| compound | symmetry | method | calculated band gap with spin-orbit coupling [eV] | experiment |
|---|---|---|---|---|
| Cs₄CmO₅ | I4 | r2SCAN meta-GGA | 0.00 | - |
| Fe₃Hf₂Ir | R3̄m | r2SCAN meta-GGA | 0.00 | - |
| Cu₃La₂PdSn₄ | P4̄m2 | r2SCAN meta-GGA | 0.00 | - |
| CaPt₅Y₄ | P4/mmm | r2SCAN meta-GGA | 0.00 | - |
| Cr2TaO6 | P-31m | r²SCAN+U | 0.00 | - |
| Ag2BiO3 | Pnna | HSE06 hybrid DFT | 0.00 | Ag2BiO3 (Pnn2): optical gap 1.25 eV (roughly, at an unstated temperature, by spectroscopic ellipsometry, on a polycrystal) |
| HfTi2TaN4 | P2/m | r2SCAN meta-GGA | 0.00 | - |
| Au₃Ga₂In | P2₁/m | r2SCAN meta-GGA | 0.00 | - |
| Rb4Ac3BiS8 | R-3m | HSE06 hybrid DFT | 2.89 | - |
| Ga₃MgSn | Pmmn | r2SCAN meta-GGA | 0.00 | - |
| Cu₄MgSb₂ | P4₂/mnm | HSE06 hybrid DFT | 0.00 | - |
| ordered NaHg₀.₅Cd₀.₅F₄ | P1̄ | r2SCAN meta-GGA | 0.00 | - |
| Ti4SnTe8 | F-43m | r²SCAN+rVV10 | 0.00 | - |
| Ag₃Au₂Pd₄ | C2/m | r2SCAN meta-GGA | 0.00 | - |
| Mg₃RhRu₂Sn₃ | P6̄2m | r2SCAN meta-GGA | 0.00 | - |
| CaCuSb2 | P4/nmm | r2SCAN meta-GGA | 0.00 | - |
| Mg4Pt3Au | P4/mmm | r2SCAN meta-GGA | 0.00 | - |
| Tl4VSe4 | I-42m | r²SCAN+rVV10 | 0.00 | - |
| Ca₂Ge₃Pt | Cm | r2SCAN meta-GGA | 0.00 | - |
| ClHIPa | R3m | r²SCAN+rVV10 | 0.00 | - |
| Y3CTe2 | C2/c | r²SCAN+rVV10 | 0.00 | - |
| In₁₂Mg₇Sn | R3̄ | r2SCAN meta-GGA | 0.00 | - |
| AlAu₄Ga₂Y | R3̄m | r2SCAN meta-GGA | 0.00 | - |
| C₂GeSbSc₄ | P6̄m2 | r2SCAN meta-GGA | 0.00 | - |